- MgZrAl (P-62m, hexagonal), (10-10) slab, 20.4 Å thin film: r2SCAN meta-GGA work function 3.88 eV
- In<sub>5</sub>SbTe<sub>9</sub> (P31m, trigonal): r2SCAN+D3(BJ) (remark: doubtful) energy of mixing from Sb2Te3 and In2Te3 in the P-3m1 structure -17.79 meV/atom
- CdZn<sub>4</sub>Se<sub>4</sub>Te (R3m, rhombohedral), (11-20) slab, 6.1 Å thin film: HISS+SOC theoretical band gap 2.84 eV
- TiTaW<sub>2</sub> (F-43m, cubic): HSE06 hybrid DFT theoretical band gap 0.00 eV
- LaTa<sub>2</sub>Ir<sub>2</sub> (I4/mmm, tetragonal), neutral Ir-on-Ta antisite (Ir<sub>Ta</sub>), 25-atom simulation cell, with respect to the elemental phases: HSE06 hybrid DFT (remark: doubtful: it includes the strain energy of another functional's geometry) formation energy 0.98 eV
- YSc<sub>2</sub>AlN<sub>4</sub> (Cmmm, orthorhombic), Se substituting for N (Se<sub>N</sub>) (next to 1 Al, 4 Sc and 1 Y), 1 in every 16 substituted: PET-OMAD-S (machine-learned potential) substitution energy 2.66 eV
- Al2 C3 Th2 (Pnnm), barium replacing thorium, 1 out of 8: r2SCAN meta-GGA density of states within about 0.4 eV of the Fermi level 0.275 states/eV per atom
- Y<sub>3</sub>C<sub>2</sub> (R-3m, rhombohedral), (11-20) slab, 7.2 Å thin film: SevenNet-l3i5 (machine-learned potential) surface energy 1.34 J/m²
- Ti<sub>5</sub>Co<sub>3</sub>Al<sub>2</sub> (P4/mmm, tetragonal), (110) slab, 6.1 Å thin film: BEEF-vdW magnetic moment 0.03 μB per atom
- TiTaCo2 (P4/mmm), (110) surface, 4.0 Å film: HSE06 hybrid DFT density of states within about 0.2 eV of the Fermi level 0.752 states/eV per atom
- VOBr2 (Immm), sheet, 2 layers: rVV10 work function 6.14 eV
- Cu<sub>2</sub>ZnO<sub>3</sub> (Pmmn, orthorhombic), (100) slab, 7.8 Å thin film: HSE06 hybrid DFT ionization energy 5.16 eV
- Sr2Sc2Bi2S (I4/mmm): PET-MAD-S 1.6 (machine-learned potential) bulk modulus 43 GPa
- In<sub>3</sub>Al<sub>2</sub>P<sub>3</sub>As<sub>2</sub> (Imm2, orthorhombic), neutral Al vacancy (V<sub>Al</sub>) (next to 2 As and 2 P), 30-atom simulation cell, with respect to the elemental phases: r2SCAN meta-GGA formation energy 4.97 eV
- SrAuSbSe3 (P21/m), (010) surface, 4.0 Å film: GGA-PBEsol mean distance to the nearest neighbour 2.586 Å, distance between the film's outermost nuclei 3.703 Å, shortest distance between two atoms 2.446 Å
- Zr3TiV8N4 (I4mm): PET-OMat-S (machine-learned potential) bulk modulus 195 GPa
- Mg<sub>3</sub>ZnO<sub>4</sub> (Imm2, orthorhombic), (100) slab, 5.2 Å thin film: HSE06 hybrid DFT ionization energy 6.07 eV
- kagome-staircase Ni<sub>3</sub>V<sub>2</sub>O<sub>8</sub>, Bi substituting for Ni (Bi<sub>Ni</sub>) (site 1 of 2), 1 in every 6 substituted: GGA-PBEsol theoretical widest gap near the Fermi level 0.506 eV, theoretical gap between filled and empty levels 0.000 eV; vs measured: undoped Ni3V2O8 (Kagome staircase, commensurate antiferromagnetic state, Cmce): band gap = 2.35 eV (single crystal, 1.6 K, optical absorption)
- HfNiSi<sub>3</sub> (Cmmm, orthorhombic), (100) slab, 3.9 Å thin film: HSE06 hybrid DFT (remark: doubtful: it includes the strain energy of another functional's geometry) surface energy 1.56 J/m²
- Y2H2BrI3 (P3m1), neutral I vacancy (site 1 of 3), 32-atom cell: r2SCAN+D3(BJ) mean outward shift of the defect site's first shell of neighbours -0.049 Å, largest shift of a host atom 0.101 Å
- Mg<sub>6</sub>S<sub>5</sub>Se (C222, orthorhombic): GGA-PBEsol theoretical band gap 3.09 eV
- MgTi<sub>3</sub>C (Pm-3m, cubic), neutral C vacancy (V<sub>C</sub>), 40 atoms per supercell: r2SCAN meta-GGA mean outward shift of the defect site's first shell of neighbours 0.014 Å, largest shift of a host atom 0.014 Å
- Si (P2<sub>1</sub>/m, monoclinic), substitutional Ga (Ga<sub>Si</sub>) (site 6 of 9), 1 in every 36 substituted: HSE06 hybrid DFT theoretical widest gap near the Fermi level 1.137 eV, theoretical gap between filled and empty levels 0.000 eV; vs measured: undoped Si (phase not stated): band gap = 1.1 eV (indirect, bulk)
- Cd<sub>3</sub>Zn<sub>3</sub>Se<sub>2</sub>Te<sub>4</sub> (P3m1, trigonal), Hg substituting for Cd (Hg<sub>Cd</sub>) (site 1 of 3), 1 in every 12 substituted: r2SCAN+SOC (remark: doubtful: it includes the strain energy of another functional's geometry) substitution energy 0.76 eV